DFT results

Task: estimate the HSE06 result for SnPb$_4$Se$_2$Te$_3$ (space group Imm2, #44) (+3% isotropic strain within the (010) plane).
Answer: a-axis lattice constant 4.609 angstrom, b 6.351 angstrom, lattice parameter c 23.12 angstrom, mass density 7.302 g/cm3, average nearest-neighbor distance 3.069 angstrom and minimum first-shell distance around Sn 3.084 angstrom

Q: What does r2SCAN give for Ga$_4$InCu$_2$ (space group C2/m, #12) (-1.5% isotropic strain within the (100) plane)?
A: The a-axis lattice constant is 8.354 angstrom, the b is 5.030 angstrom, the lattice parameter c is 6.035 angstrom, the mass density is 7.292 g/cm3, the average nearest-neighbor distance is 2.534 angstrom and the minimum first-shell distance around Ga is 2.485 angstrom.

Q: What does r2SCAN+rVV10 give for W$_3$NbSe$_5$Te$_3$ (space group P3m1, #156) (-3% strain applied along the [0001] axis)?
A: The a-axis lattice constant is 3.432 angstrom, the lattice parameter c is 26.14 angstrom, the mass density is 8.855 g/cm3, the average nearest-neighbor distance is 2.597 angstrom, the minimum first-shell distance around Se is 2.542 angstrom and the longest Se–neighbour distance in the first coordination sphere is 2.566 angstrom.

Task: estimate the PBEsol result for Ir$_4$Fe (space group C2/m, #12) (-3% isotropic strain within the (001) plane).
Answer: a-axis lattice constant 8.188 angstrom, b 3.675 angstrom, lattice parameter c 5.915 angstrom, mass density 21.06 g/cm3, average nearest-neighbor distance 2.584 angstrom and minimum first-shell distance around Fe 2.577 angstrom

Task: estimate the r2SCAN result for Al$_3$CuAs$_2$Se$_2$ (space group P$\bar{4}$m2, #115).
Answer: a-axis lattice constant 3.973 angstrom, lattice parameter c 11.26 angstrom, mass density 4.223 g/cm3 and average nearest-neighbor distance 2.431 angstrom

Task: estimate the r2SCAN+D3(BJ) result for Hf2VSe4Te2 (space group C2/m) (at 1.5 GPa).
Answer: a-axis lattice constant 14.12 angstrom, b 3.680 angstrom, lattice parameter c 8.810 angstrom, mass density 7.401 g/cm3, average nearest-neighbor distance 2.639 angstrom and minimum first-shell distance around Se 2.558 angstrom

Task: estimate the HSE06+D3 result for C$_7$H$_9$NO$_2$Se (space group P1, #1) (-1.2% strain applied along the [001] axis).
Answer: a-axis lattice constant 5.184 angstrom, b 8.298 angstrom, lattice parameter c 9.772 angstrom, mass density 1.828 g/cm3, average nearest-neighbor distance 1.186 angstrom and minimum first-shell distance around N 1.022 angstrom

Task: estimate the rev-vdW-DF2 result for MoNb$_2$S$_2$Se$_4$ (space group P3m1, #156) (-1.2% strain applied along the [11$\bar{2}$0] axis).
Answer: a-axis lattice constant 3.348 angstrom, lattice parameter c 19.62 angstrom, mass density 5.817 g/cm3, average nearest-neighbor distance 2.537 angstrom, minimum first-shell distance around S 2.446 angstrom and longest S–neighbour distance in the first coordination sphere 2.461 angstrom

Task: estimate the r2SCAN result for RuCo4NiAl2 (space group R-3m).
Answer: a-axis lattice constant 4.056 angstrom, lattice parameter c 19.84 angstrom, mass density 7.920 g/cm3 and average nearest-neighbor distance 2.445 angstrom

Task: estimate the PBEsol result for CoIr$_3$Ru$_2$ (space group Amm2, #38) (+1% strain applied along the [100] axis).
Answer: a-axis lattice constant 4.301 angstrom, b 2.688 angstrom, lattice parameter c 13.84 angstrom, mass density 17.39 g/cm3, average nearest-neighbor distance 2.610 angstrom and minimum first-shell distance around Ir 2.580 angstrom

Task: estimate the HSE06 result for ordered In$_{0.25}$Ga$_{0.25}$Al$_{0.5}$N (space group C2/m, #12).
Answer: a-axis lattice constant 9.988 angstrom, b 2.992 angstrom, lattice parameter c 5.222 angstrom, mass density 6.362 g/cm3, average nearest-neighbor distance 2.052 angstrom and lattice parameter β (conventional cell) 99.92 degrees

Task: estimate the PBEsol result for In$_2$NiGd (space group Cmcm, #63).
Answer: a-axis lattice constant 4.308 angstrom, b 10.30 angstrom, lattice parameter c 7.327 angstrom, mass density 9.106 g/cm3 and average nearest-neighbor distance 2.705 angstrom
Experiment gives it a = 4.335, b = 10.452, c = 7.327 Å (on the paper's own axes).

Q: What does HSE06 give for NbLi$_3$S$_2$Se$_2$ (space group Cmm2, #35)?
A: The a-axis lattice constant is 8.501 angstrom, the b is 8.985 angstrom, the lattice parameter c is 6.179 angstrom, the mass density is 2.363 g/cm3, the average nearest-neighbor distance is 2.387 angstrom and the minimum first-shell distance around Nb is 2.258 angstrom.

Task: estimate the HSE06 result for wurtzite BeO (space group P6$_3$mc, #186).
Answer: a-axis lattice constant 2.688 angstrom, lattice parameter c 4.363 angstrom, mass density 3.043 g/cm3, average nearest-neighbor distance 1.641 angstrom, minimum first-shell distance around O 1.641 angstrom and longest O–neighbour distance in the first coordination sphere 1.649 angstrom
In experiments on it, a = 2.7, c = 4.38 Å (wurtzite) and the density is 3 g/cm³ (fiber).

Task: estimate the r2SCAN result for Ta$_5$TiGe$_3$ (space group R3, #146) (+0.8% isotropic strain within the (0001) plane).
Answer: a-axis lattice constant 5.778 angstrom, lattice parameter c 16.86 angstrom, mass density 11.96 g/cm3, average nearest-neighbor distance 2.604 angstrom, minimum first-shell distance around Ti 2.589 angstrom and longest Ti–neighbour distance in the first coordination sphere 2.856 angstrom

Task: estimate the r2SCAN result for RuV$_{10}$ (space group C2/m, #12) (+2% isotropic strain within the (001) plane).
Answer: a-axis lattice constant 12.46 angstrom, b 4.324 angstrom, lattice parameter c 6.322 angstrom, mass density 6.913 g/cm3, average nearest-neighbor distance 2.469 angstrom and minimum first-shell distance around V 2.418 angstrom

Task: estimate the r2SCAN+D3(BJ) result for SnAl$_2$CdO$_6$ (space group P$\bar{3}$m1, #164) (-2% isotropic strain within the (0001) plane).
Answer: a-axis lattice constant 3.093 angstrom, lattice parameter c 13.89 angstrom, mass density 5.500 g/cm3, average nearest-neighbor distance 1.893 angstrom, minimum first-shell distance around Al 1.691 angstrom and longest Al–neighbour distance in the first coordination sphere 1.860 angstrom

Task: estimate the r2SCAN result for RhTi$_2$ (space group I4/mmm, #139) (+3% strain applied along the [001] axis).
Answer: a-axis lattice constant 3.023 angstrom, lattice parameter c 10.11 angstrom, mass density 7.143 g/cm3, average nearest-neighbor distance 2.686 angstrom, minimum first-shell distance around Rh 2.686 angstrom and longest Rh–neighbour distance in the first coordination sphere 2.686 angstrom
Experimentally, unstrained RhTi2 (MoSi2 type, I4/mmm) has a = 3.078, c = 9.882 Å. Experimentally, unstrained RhTi2 (phase not stated) has a density of 6.76 g/cm³.

Q: What does r2SCAN give for ScIn2SiS2 (space group C2/c) (at 4 GPa)?
A: The a-axis lattice constant is 6.593 angstrom, the b is 12.60 angstrom, the lattice parameter c is 6.413 angstrom, the mass density is 4.903 g/cm3, the average nearest-neighbor distance is 2.632 angstrom and the minimum first-shell distance around In is 2.683 angstrom.

Q: What does HSE06 give for ramsdellite TiO$_2$?
A: The a-axis lattice constant is 9.428 angstrom, the b is 2.954 angstrom, the lattice parameter c is 4.893 angstrom, the mass density is 3.893 g/cm3, the average nearest-neighbor distance is 1.884 angstrom and the minimum first-shell distance around O is 1.877 angstrom.
In experiments on TiO2 (Pnma), a = 9.459, b = 2.958, c = 4.902 Å (diffraction, on the paper's own axes) and the density is 3.87 g/cm³ (TiO2-R (ramsdellite)).

Q: What does r2SCAN give for SiSn (space group F-43m) (-0.75% biaxial strain in the (111) plane)?
A: The a-axis lattice constant is 5.991 angstrom, the mass density is 4.534 g/cm3, the average nearest-neighbor distance is 2.592 angstrom, the minimum first-shell distance around Si is 2.592 angstrom, the longest Si–neighbour distance in the first coordination sphere is 2.602 angstrom and the strain perpendicular to the (111) plane is 0.325 %.

Task: estimate the r2SCAN+D3(BJ) result for NbP$_6$O$_{12}$ (space group R$\bar{3}$, #148) (-1.2% isotropic strain within the (0001) plane).
Answer: a-axis lattice constant 10.02 angstrom, lattice parameter c 9.200 angstrom, mass density 2.934 g/cm3, average nearest-neighbor distance 1.633 angstrom, minimum first-shell distance around P 1.595 angstrom and longest P–neighbour distance in the first coordination sphere 1.652 angstrom

Q: What does HSE06 give for ordered Cd$_{0.6}$Zn$_{0.4}$S$_{0.2}$Te$_{0.8}$ (space group Cm, #8) (P = 2 GPa)?
A: The a-axis lattice constant is 14.46 angstrom, the b is 4.360 angstrom, the lattice parameter c is 10.68 angstrom, the mass density is 5.719 g/cm3, the average nearest-neighbor distance is 2.583 angstrom and the minimum first-shell distance around Te is 2.626 angstrom.

Task: estimate the HSE06 result for LiNbO3-type MgTiO3 (space group R3c) (+2% biaxial strain in the (0001) plane).
Answer: a-axis lattice constant 5.161 angstrom, lattice parameter c 13.53 angstrom, mass density 3.837 g/cm3, average nearest-neighbor distance 1.897 angstrom, minimum first-shell distance around O 1.851 angstrom and longest O–neighbour distance in the first coordination sphere 2.162 angstrom
Experimentally, MgTiO3 (LiNbO3-type, R3c) has a = 5.077, c = 13.716 Å (quenched from 21 GPa and 1600 °C, measured at ambient pressure, powder X-ray diffraction). Experimentally, unstrained MgTiO3 (hexagonal, R-3) has a density of 3.85 g/cm³ (298 K).